[HSE06] As1 Ga3 P1 Sb1 [No. 156], (11-20) slab, 8.1 Å thick film: electron affinity = 3.8 eV
[HSE06@PBE] gallium orthophosphate [No. 82], (100) slab, 9.9 Å thick film: electron affinity = 4.7 eV
[PW91] ZnP2 [P41212], (001) surface, 13.8 Å film: electron affinity = 3.6 eV
[r2SCAN+rVV10] Mo1 Se1 Te1 [No. 186], ultrathin sheet, 2-layer slab (remark: doubtful): electron affinity = 3.7 eV
[HSE06@PBE] Ge4 S2 Se1 Te1 [No. 8], ultrathin sheet, 1-layer-thick film: electron affinity = 3.3 eV
[r²SCAN] aluminium selenide [No. 9], (010) slab, 10.0 Å thick film: electron affinity = 3.9 eV
[HSE06@PBE] tetragonal ZrOS [P4/nmm], (100) surface, 5.4 Å film: electron affinity = 3.5 eV
[PBE] TlF-I [P4/nmm], sheet, 1 layer: electron affinity = 1.9 eV
[HSE06] Bi1 Sb4 Sc3 Se4 Te8, ultrathin sheet (remark: doubtful): electron affinity = 4.3 eV
[rSCAN] rhodium sesquisulfide, (0001) thin film, t ≈ 8 Å, outermost Rh atoms replaced with Ir: electron affinity = 5.2 eV
[PBEsol] 2H-germanium, (11-20) slab, 6.0-Å-thick slab passivated with hydrogen: electron affinity = 3.1 eV
[LAK] Bi1 S3 Sb3 Te3, neutral sulfur vacancy (next to 2 Bi and 1 Sb) in a sheet, supercell size: 20 atoms (remark: doubtful): electron affinity = 4.1 eV
[PBE+D3(BJ)] Ga3 Ge4 Te4 Tl1 [No. 8], ultrathin sheet, 2-layer slab (remark: doubtful): electron affinity = 4.4 eV
[PBEsol+D3] indium monoselenide [No. 160], ultrathin sheet, 2-layer slab: electron affinity = 4.6 eV [experimental value: InSe (layered, R3m): electron affinity = 4.45 eV (few layers)]
[LDA] Ba1 H1 Si1 Tl1 [No. 156], (11-20) slab, 11.3 Å thick film: electron affinity = 3.6 eV
[PBEsol] Cu2O [Pn-3m], (111) surface, 7.4 Å film: electron affinity = 4.3 eV [experimental value: Cu2O (cuprite, Pn-3m): electron affinity = 3.1 eV (300 K, approximate value)]
[HSE06@PBE] Ca1 Sr1 Te2 [No. 123], (110) slab, 16.2 Å thick film: electron affinity = 2.4 eV
[r²SCAN] Cd2 Cl1 P1 [No. 156], (11-20) slab, 8.6 Å thick film: electron affinity = 4.3 eV
[revPBE+D3(BJ)] berndtite (tin(IV) sulfide) [No. 164], ultrathin sheet, 2-layer slab: electron affinity = 5.4 eV [experimental value: SnS2 (P-3m1): electron affinity = 4.16 eV (single crystal, 300 K, slight surface contamination, possible band bending, XPS and IPES)]
[rev-vdW-DF2] ZnSnAsSb [R3m], (11-20) surface, 4.3 Å film: electron affinity = 4.3 eV
[PBEsol] wurtzite AlN [P63mc], (10-10) surface, 10.8 Å film: electron affinity = 3.1 eV [experimental value: AlN (wurtzite, P63mc): electron affinity = 1.9 eV (298 K)]
[r²SCAN] Al4As3Sb [Cm], (010) surface, 6.2 Å film: electron affinity = 5.0 eV
[r²SCAN] Ge2 S5 Sb1 Sc1 [No. 156], ultrathin sheet, 1-layer-thick film (remark: doubtful): electron affinity = 5.6 eV
[PBE+D3(BJ)] Ga1 Sb1 Se2 Te1 [No. 160], ultrathin sheet, 1-layer-thick film (remark: doubtful): electron affinity = 4.3 eV